DFT results

At the BLYP level, Ti3TaIr2 (space group Cmmm) shows a density of electronic states g(E) within roughly 0.2 eV on either side of the Fermi level of 0.591 states/eV per atom.

At the HISS level, PdNi2Al (space group P4/mmm) (-0.5% uniaxial strain along [001]) (remark: doubtful: the cell isn't fully relaxed) shows a density of electronic states g(E) within roughly 0.2 eV on either side of the Fermi level of 0.273 states/eV per atom, a spin polarization near EF of -6.37 %, a largest local spin magnetic moment μ_spin of 0.995 μ_B, an energy difference ΔE with respect to the unstrained lattice of 95.88 meV atom⁻¹ and an axial stress under uniaxial loading (tensile positive) of 2.255 GPa.

Measurements on GaAs0.6P0.4 (alloy, F-43m) find a band gap of 1.91 eV (300 K). According to PBE0, Ga5P2As3 (space group I-4m2, no. 119) has a theoretical minimum direct energy gap of 2.435 eV.

At the HSE06 level, RbKTl2In4Te4 (space group C2/m, no. 12) shows a theoretical Eg of 0.00 eV.

At the PET-MAD-S 1.6 (machine-learned potential) level, In4Al3P6Bi (space group Cm, no. 8) shows an E_f of -0.41 eV/atom.

According to HSE06, Ti6InGa (space group P-6m2) (remark: without LO-TO splitting) has a maximum zone-center phonon frequency (no LO-TO splitting) of 294 1/cm.

According to r2SCAN, BaHBrCl (space group Pm) (+1% biaxial strain in the (001) plane, other dimensions held) (remark: without LO-TO splitting) has a maximum zone-center phonon frequency (no LO-TO splitting) of 4373 1/cm.

At the r2SCAN level, Sr3AsBr3 (space group Pm-3m, no. 221) shows a harmonic average of the effective mass of holes over crystal directions of 0.413 mₑ.

At the PET-OMat-S (machine-learned potential) level, CaYPt4In2 (space group P-6m2) shows an atomic volume of 20.9 Å³/atom.

According to GW (G0W0 from PBE), VRe (space group Pm-3m, no. 221) has a density of electronic states g(E) within roughly 0.2 eV on either side of the Fermi level of 0.378 states/eV per atom and an average band velocity magnitude at EF of 4.550 10⁵ m/s.

According to PBEsol, LiCdPSe4 (space group I-4, no. 82) has a bulk elastic modulus of 22 GPa.

At the r2SCAN level, LaAg2Zn (space group R-3m) (on the lattice of SrAg2Zn) shows a density of electronic states g(E) within roughly 0.2 eV on either side of the Fermi level of 0.876 states/eV per atom, an average band velocity magnitude at EF of 4.178 10⁵ m/s, a polarization-averaged intraband plasma energy of 4.880 eV, an in-plane Drude plasma frequency of 5.496 eV, an intraband plasma frequency ωp (E ∥ c) of 3.319 eV and a ρ0λ averaged over transport directions of 11.62 10⁻¹⁶ Ω m².